Calculated properties

crystal, symmetry, case, method, remark, result, expt.
orthorhombic GdAlO3, -, -, HSE06, -, calculated band-gap energy 6.83 eV, optical gap = 7.08 eV (host exciton energy)
Hf3 Mn1 Se7, No. 147, -, r2SCAN+U, -, mass per unit volume 6.85 g cm⁻³; energy relative to competing phases 23 meV/atom, -
Be1 Hg1 Te2, No. 84, -, r2SCAN+rVV10, -, mass per unit volume 5.98 g cm⁻³; energy relative to competing phases 118 meV/atom; crystal binding energy relative to isolated atoms 2.60 eV/atom, -
Li1 O3 Re1, No. 13, -, r²SCAN, -, ΔE_f -1.89 eV/atom, -
Cs4PbSnGe2, I-4, -, r2SCAN+rVV10, -, mass per unit volume 5.02 g cm⁻³; energy relative to competing phases 4 meV/atom; crystal binding energy relative to isolated atoms 2.60 eV/atom, -
O11 V2 W2, No. 2, -, r2SCAN+D4, -, volume 13.5 A^3/atom, -
N2 Sc1 Y1, No. 166, interstitial hydrogen atom (H_i), a hydrogen-like model (on r2SCAN's band mass), a hydrogen-like estimate, "donor CTL below the CB minimum 0.00 eV; trap depth of the deepest defect level, relative to the nearest band edge 0.00 eV", -
Ca4Pt3, I-43d, -, r²SCAN, -, volume 23.7 A^3/atom, -
PaPt2In, P63/mmc, -, r²SCAN, -, calculated band-gap energy 0.00 eV, -
Hf1 N2 Zn1, No. 156, -, "a calculation of effective masses (r2SCAN on HSE06's structure, without spin-orbit coupling)", -, conduction-band density of states effective mass 6.41 m_e; hole density-of-states effective mass 1.20 m_e; average hole effective mass 0.58 m_e; closest approach in energy of the next band to the lowest conduction band in the vicinity of the CBM 1.69 eV; m*_e along the lightest axis 0.75 m_e; effective electron mass m_n* in the direction of largest mass 3.39 m_e, -
ZrGa2Ge, Cmcm, (010) surface, r²SCAN, -, WF 4.62 eV, -
BaSrMgMoO6, F-43m, -, r²SCAN, -, shear modulus μ 86 GPa; Young's modulus E 213 GPa, -
C5 Sc2 Ta3, No. 12, -, r²SCAN, -, magnetization M 0.00 μ_B/atom, -
Al2 Ca1 Hf2 O12 Y2 Zn1, No. 122, -, HSEsol, -, calculated E_g (direct) 6.08 eV; mass per unit volume 6.16 g cm⁻³; energy relative to competing phases 16 meV/atom, -
LiSrGaN2, C2/m, -, an estimate of Ce³⁺'s light (r2SCAN+U ΔSCF and a learned potential's force constants), -, Ce(III) luminescence Stokes shift (est.) 0.21 eV; estimated FWHM of each of the two Ce³⁺ emission bands at room temperature 186 meV, -
O3 W1, No. 197, -, r2SCAN+U, -, ΔE_f -2.20 eV/atom, O3 W1 (P21/c): formation enthalpy = -842.9 kJ/mol